HoRh (110) (Pm$\bar{3}$m) grown on Co$_{2}$B (101) (I4/mcm) was studied in r2SCAN+rVV10, where its work of interfacial separation equals 3.68 J/m², its shortest film–substrate distance equals 2.30 Å and its ΔΦ (HoRh relative to Co$_{2}$B) equals -0.696 eV.
Ga$_{3}$AlN$_{4}$ (Pm) was studied in HSE06, where its theoretical smallest direct gap equals 3.76 eV and its theoretical E$_{g}$^SOC equals 3.76 eV. As measured, Al0.25Ga0.75N (alloy, amorphous) has an optical gap of 4.1 eV (film, from transmission cutoff near 300 nm, UV-visible transmission). As measured, Ga3AlN4 (alloy, P63mc) has a band gap of 3.95 eV (film, 106 nm, 300 K, spectroscopic ellipsometry).